Calculated properties

When InAl4BN6 (space group P3m1) is calculated with PET-OMat-S (machine-learned potential), the lowest zone-center optical phonon frequency (negative if imaginary) is 62.33 cm-1.

We ran DFT-LDA on CoIr2 (space group P-3m1) (+1% biaxial strain in the (0001) plane) and found that its electronic density of states near the Fermi level (within about 0.2 eV) is 1.152 states/eV per atom, its mean Fermi velocity ⟨vF⟩ is 4.475 10⁵ m/s, its spin polarisation of the electronic states near the Fermi level is -13.53 % and its largest atomic spin magnetic moment is 1.309 Bohr magnetons.

We ran PET-OMat-S (machine-learned potential) on γ-titanium aluminide (space group P4/mmm) and found that its average volume per atom is 16.2 Å3/atom.

When a sheet of WReSe4 is calculated with MACE-MPA-0 (machine-learned potential) (remark: without LO-TO splitting), the maximum zone-center phonon frequency (no LO-TO splitting) is 270 cm-1.

When TaNb2WC4 (space group Pmm2) (+4.5% biaxial strain in the (001) plane) is calculated with DFT (PBE), the electronic density of states near the Fermi level (within about 0.2 eV) is 0.702 states/eV per atom.

When a 2D form of Mo2SSe3 (uniaxial strain of +0.8% parallel to the shortest primitive vector) is calculated with HSE06@PBE, the theoretical energy gap is 2.09 eV.

We ran r2SCAN+D3(BJ) on a sheet of SbP (+4.5% biaxial strain in its plane) (remark: doubtful) and found that its electron affinity is 4.33 eV.

We ran HSE06@PBE on bulk Janus 3R-MoSSe and found that its theoretical energy gap is 1.12 eV. Measurements on MoSSe (P3m1) find an optical gap of 1.78 eV (film, 1 layer, 0 K, photoluminescence of the neutral exciton).

When Ca2HfZrO6 (space group I4/m) is calculated with SevenNet-0 (machine-learned potential), the formation energy from the elements is -3.30 eV/atom.

When Mg4Co3Ni5 (space group P63/mmc) is calculated with DFT (PBE), the formation energy from the elements is -0.15 eV/atom.

When Zn4Se3Te (space group P3m1) is calculated with DFT (PBE), the theoretical direct gap Eg,dir is 0.464 eV.

We ran DFT (PBEsol) on Pb6S3Se2Te (space group P2/m) (uniaxial [100] strain of -3%, laterally clamped) and found that its mean NN distance is 2.958 Å, its smallest first-neighbour distance of sulfur is 2.953 Å and its first-shell S bond distance (max.) is 3.022 Å.

When GeHf5N8 (space group I-4) is calculated with PET-OMat-S (machine-learned potential), the elastic modulus C44 is 71.11 GPa and the Poisson's ratio νH in the Hill approximation is 0.367.

When La2Au4GaSb (space group R-3m) (+2.4% (10-10) biaxial strain) is calculated with PET-MAD-S 1.6 (machine-learned potential), the average volume per atom is 23.2 Å3/atom.

We ran DFT (PBE) on Ba2TiSnO6 (space group P4mm) (+1% (001) biaxial strain) and found that its E_strained − E_unstrained is 2.224 meV per atom and its direction-averaged in-plane stress σip (positive for tension) is 2.682 GPa.

We ran PBE+D3(BJ) on YVSe4 (space group P-6m2) (remark: doubtful) and found that its density of states at the Fermi energy is 0.771 states/eV per atom.